Simulation summary

| compound | symmetry | case | theory | remark | atomic volume [Å3/atom] | experiment |
|---|---|---|---|---|---|---|
| triclinic NS2O | #2 | at 6 GPa | PET-OMAD-S+D3(BJ) (machine-learned potential) | - | 13.5 | - |
| Cu2ZnSnS4 | I-42m | +0.75% uniaxial strain along [100] | r²SCAN | - | 19.8 | unstrained Cu2ZnSnS4 (I-4): volume = 20.02 Å³/atom (293 K, diffraction) |
| tetragonal Nb2MoRu4Cu | #123 | - | MACE-MPA-0 (machine-learned potential) | doubtful: it relaxed to a cell whose proportions differ from the given one's by over 8% | 15.0 | - |
| chalcopyrite BeGeAs2 | - | - | PET-OMat-S (machine-learned potential) | - | 20.3 | - |
| trigonal bismuth sulfochloride (BiSCl) | #156 | - | r²SCAN+D3(BJ) | - | 28.1 | BiSCl (Pnma): volume = 25.79 Å³/atom (diffraction) |
| orthorhombic Rh2Pt | #71 | - | r²SCAN | - | 14.2 | - |
| monoclinic ordered AcLuTe2.5S0.5 | #8 | -0.8% biaxial strain in the (010) plane | PET-MAD-S 1.6 (machine-learned potential) | - | 32.5 | - |
| tetragonal V8Rh | #139 | +1.2% uniaxial strain along [001] | HSEsol | - | 12.7 | - |